tetragonal SiS2 [No. 122], -0.8% biaxial strain in the (001) plane by PET-OMat-S (machine-learned potential) -> min. optical phonon freq. at Γ (imag. as negative) 109.4 cm-1, lattice thermal conductivity at 300 K, averaged over x, y and z 11.32 W m⁻¹ K⁻¹, lattice contribution to the thermal conductivity normal to the c axis at 300 K 10.58 W m⁻¹ K⁻¹, κL along the c axis at 300 K 12.81 W m⁻¹ K⁻¹, mean phonon thermal conductivity κph at 300 K, excluding phonon-isotope scattering 11.48 W m⁻¹ K⁻¹
half-Heusler LiAlSn by DFT-PBEsol -> polycrystalline longitudinal elastic wave velocity vl 4.846 km s⁻¹, isotropic aggregate VS 2.906 km s⁻¹, ΘD (elastic) 343.5 K
rhombohedral double perovskite Ba2BiSbO6, -2% biaxial strain in the (0001) plane by DFT-PBEsol -> ε(0) 33.9
CsAuF6 [No. 166] by hybrid DFT (HSE06) -> a-axis length 8.180 Å, lattice parameter c 8.182 Å, D_calc 4.663 g/cm3, mean nearest-neighbour distance 2.059 Å, shortest Au nearest-neighbour distance 1.895 Å, maximum first-shell Au–neighbour separation r_max 1.895 Å
Li2BeSi [F-43m] by DFT (r2SCAN) -> atomic volume 11.7 Å^3/atom
paramontroseite VO2, -1% biaxial strain in the (001) plane by DFT-PBEsol -> atomic volume 10.3 Å^3/atom; vs lab value: unstrained VO2 (Pnma): volume = 11.21 Å³/atom (diffraction)
Na2MnSnS4 [No. 82], +3% biaxial strain in the (001) plane, other dimensions held by PBEsol+DMFT -> computed VBM–CBM gap 2.31 eV; vs lab value: unstrained NaSn0.5Mn0.5S2 (alloy, trigonal, R-3m): band gap = 0.7 eV
Cd5Hg2S6Se [No. 44], -1% uniaxial strain along [100] by DFT (r2SCAN) -> atomic volume 26.0 Å^3/atom
ordered Mg0.25Cd0.75Se [No. 215] by PET-MAD-S 1.6 (machine-learned potential) -> atomic volume 28.1 Å^3/atom
Cd4SSe2Te [No. 121] by DFT-PBEsol -> computed VBM–CBM gap 0.56 eV
CaCu2SiTe4 [I-42m] by r²SCAN+D3(BJ)-ATM -> conduction-band effective mass 0.55 m₀
In2SiGeO7 [No. 74] by DFT (r2SCAN) (remark: doubtful) -> hole effective mass (harmonic mean over directions) 4.416 m₀
GaAl3SbAs3 [No. 160], -3.6% uniaxial strain along [1-100] by DFT-PBEsol -> atomic volume 23.8 Å^3/atom
Al4S4BrClI2 [No. 1] by MACE-MPA-0+D3(BJ) (machine-learned potential) (remark: without LO-TO splitting) -> ω_max(Γ) 533 cm-1
ordered Mg0.25Hg0.75S [No. 156] by PBEsol0 -> computed VBM–CBM gap 1.56 eV
Cs2Ag2SiC3 [No. 25] by DFT-PBEsol -> conduction-band effective mass 0.58 m₀
BaZrO3 [No. 140], +4.5% shear strain between [110] and [001] by DFT-PBEsol (remark: without LO-TO splitting) -> ω_max(Γ) 784 cm-1; vs lab value: unstrained BaZrO3 (cubic perovskite, Pm-3m): highest zone-centre phonon = 516 cm⁻¹ (single crystal, infrared reflectivity with Kramers-Kronig analysis)
zinc-blende HgTe, +1% uniaxial strain along [111] by DFT (r2SCAN) -> a-axis length 6.583 Å, D_calc 7.642 g/cm3, mean nearest-neighbour distance 2.850 Å, shortest Hg nearest-neighbour distance 2.850 Å, maximum first-shell Hg–neighbour separation r_max 2.854 Å, strain averaged over the two transverse directions -0.287 %; vs lab value: unstrained HgTe (F-43m): density = 8.079 g/cm³ (single crystal, 290 K); unstrained HgTe (coloradoite, cubic, F-43m): a = 6.46 Å
ordered Cd0.5Zn0.5S [No. 122] by DFT-PBEsol (remark: doubtful) -> κL along the c axis at 300 K 10.53 W m⁻¹ K⁻¹
LuScSe2O6F2 [No. 6] by hybrid DFT (HSE06) -> D_calc 4.640 g/cm3, mean nearest-neighbour distance 1.824 Å, a-axis length 4.227 Å, lattice parameter b 6.789 Å, lattice parameter c 6.400 Å, β (conventional cell) 94.26 deg
AgCuMgSiTe4 [I-4], on the lattice of AgCuCdSiTe4 by DFT-PBEsol -> min. optical phonon freq. at Γ (imag. as negative) 36.00 cm-1
TiTaC [No. 160] by DFT (r2SCAN) -> min. optical phonon freq. at Γ (imag. as negative) 197.4 cm-1
Mo2PtAu [No. 65] by DFT (r2SCAN) -> electronic DOS in a window of about ±0.2 eV centered on the Fermi energy 0.851 states/eV per atom, Fermi-surface average of vF 3.871 10⁵ m/s, direction-averaged Drude plasma frequency 6.048 eV, direction-averaged ρλ 7.854 10⁻¹⁶ Ω m²
KSr2SbO [P4/mmm] by DFT-PBEsol -> ΘD (elastic) 303.3 K
LaYO4 [P1], +1.5% biaxial strain in the (010) plane by PBEsol0 -> computed minimum direct band gap 5.545 eV, energy relative to the unstrained structure 3.760 meV atom⁻¹, mean biaxial stress (tension positive) 2.861 GPa
AgZr2Sn [No. 139] by r²SCAN-L -> computed VBM–CBM gap 0.00 eV
Ta7Mo [No. 65] by DFT (r2SCAN) -> atomic volume 17.7 Å^3/atom
Sr2PtAl2Ga [No. 187] by BLYP -> incompressibility 43 GPa
GeP [No. 187] by r²SCAN+D3(BJ) -> electronic DOS in a window of about ±0.2 eV centered on the Fermi energy 0.356 states/eV per atom, Fermi-surface average of vF 11.54 10⁵ m/s, energy per atom referenced to the P-3m1 structure 340.7 meV atom⁻¹
Au2AgZn [No. 123], at 8 GPa by DFT-PBEsol (remark: without LO-TO splitting) -> ω_max(Γ) 201 cm-1
Ba2MgS2I2 [No. 139] by TPSSh -> computed VBM–CBM gap 3.04 eV
Sr4PbTe4Se [No. 8] by DFT-PBEsol -> ε(0) 21.9